| Formula | Symmetry | Case | Method | Remark | Volume [Å³ per atom] | experimental value |
|---|---|---|---|---|---|---|
| TaGe$_{2}$Sb | R3m, No. 160 | - | GGA-PBEsol | - | 20 | - |
| Na$_{3}$B$_{2}$Ta$_{2}$NbO$_{12}$ | Amm2, No. 38 | - | SevenNet-l3i5 (machine-learned potential) | - | 13 | - |
| YSc2N3 | Cmcm | -0.75% uniaxial strain along [010] | r²SCAN | - | 15 | - |
| ordered Pd$_{2}$Ge$_{0.5}$Si$_{0.5}$ | P$\bar{6}$m2, No. 187 | at 3 GPa | PET-MAD-S 1.6 (machine-learned potential) | - | 14 | - |
| Ni$_{4}$N (tetranickel nitride) | Pm$\bar{3}$m, No. 221 | +0.5% biaxial strain in the (110) plane | MACE-MPA-0 (machine-learned potential) | - | 10 | - |
| WCo$_{2}$ | Fd$\bar{3}$m, No. 227 | - | GGA-PBE | doubtful | 12 | - |
| Ir$_{3}$Ge$_{7}$ | Im$\bar{3}$m, No. 229 | -0.5% uniaxial strain along [001] | r²SCAN | - | 16 | - |
| TaMo$_{7}$ | C2/m, No. 12 | at 8 GPa | GGA-PBE | - | 16 | - |
| rock-salt zinc sulfide | Fm$\bar{3}$m, No. 225 | - | SevenNet-l3i5 (machine-learned potential) | - | 17 | ZnS (4-layer polytype, P63mc): volume 19.81 Å³/atom (diffraction) |
| CaCdPI | Pmm2, No. 25 | at 1 GPa | GGA-PBE | - | 36 | - |
| Tm3Co3Hg8Ga | P4/mmm | - | GGA-PBE | - | 21 | - |
| MnWO4 | P2/c | no spin | GGA-PBEsol | - | 10 | MnWO4 (P2/c): volume 11.53 Å³/atom (diffraction) |
| ordered In$_{0.5}$Al$_{0.5}$ScO$_{3}$ | R3, No. 146 | - | GGA-PBEsol | - | 11 | - |
| ordered Hf$_{0.75}$Zr$_{0.25}$O$_{2}$ | Pmm2, No. 25 | +2.25% biaxial strain in the (100) plane | GGA-PBEsol | - | 11 | - |
| fluorite-type silica | - | - | BKS (force field) | - | 7 | SiO2 (P3221): volume 12.58 Å³/atom (298 K, diffraction) |
| InAlN2 | P3m1 | - | PET-OMAD-S (machine-learned potential) | - | 13 | - |
| ZnSnO$_{3}$ (zinc metastannate) | R32, No. 155 | - | GGA-PBE | - | 12 | - |
| K2TlAlBr6 | Fm-3m | - | PET-OMat-S (machine-learned potential) | - | 37 | - |
| ordered Hf$_{0.25}$Zr$_{0.25}$Ti$_{0.5}$O$_{2}$ | Cm, No. 8 | - | r²SCAN | - | 13 | - |
| In3GaAs4 | R3m | +1.6% biaxial strain in the (0001) plane | r²SCAN | - | 28 | - |
| beta-silicon nitride | P6$_{3}$/m, No. 176 | -0.8% biaxial strain in the (10-10) plane | non-SCC DFTB (tight binding) | - | 10 | unstrained Si3N4 (P63/m): volume 10.39 Å³/atom (150 K, diffraction) |
| ordered Ge$_{0.75}$Si$_{0.25}$ | P3m1, No. 156 | -1.5% biaxial strain in the (0001) plane | PW91 | - | 22 | - |
| ordered W$_{0.5}$Mo$_{0.5}$O$_{3}$ | I4/mmm, No. 139 | at 2.5 GPa | DFT-LDA | - | 13 | - |
| La$_{2}$PbS$_{4}$ | I$\bar{4}$2d, No. 122 | - | GGA-PBEsol | - | 23 | - |
| GeSiC2 | P-6m2 | - | PBE+D3(BJ) | - | 14 | - |
| NiAs-type scandium monotelluride | - | started as NiAs type | GGA-PBEsol | - | 24 | - |
| CaZn$_{2}$S$_{2}$Se | P3m1, No. 156 | - | PET-OMat-S+D3(BJ) (machine-learned potential) | - | 24 | - |
| MgCoO$_{2}$ | R$\bar{3}$m, No. 166 | at 8 GPa | SevenNet-l3i5 (machine-learned potential) | - | 9 | - |
| SrAl$_{2}$Si$_{2}$ | P$\bar{3}$m1, No. 164 | - | MACE-MPA-0 (machine-learned potential) | - | 23 | - |
| SnGeSi$_{4}$O$_{12}$ | C2, No. 5 | - | SevenNet-l3i5 (machine-learned potential) | - | 14 | - |
| Ag$_{3}$CdNiSe$_{4}$ | P$\bar{4}$3m, No. 215 | - | GGA-PBE | - | 25 | - |
| Co$_{4}$HfTaSi$_{4}$ | Cmmm, No. 65 | - | PET-OMat-S (machine-learned potential) | - | 13 | - |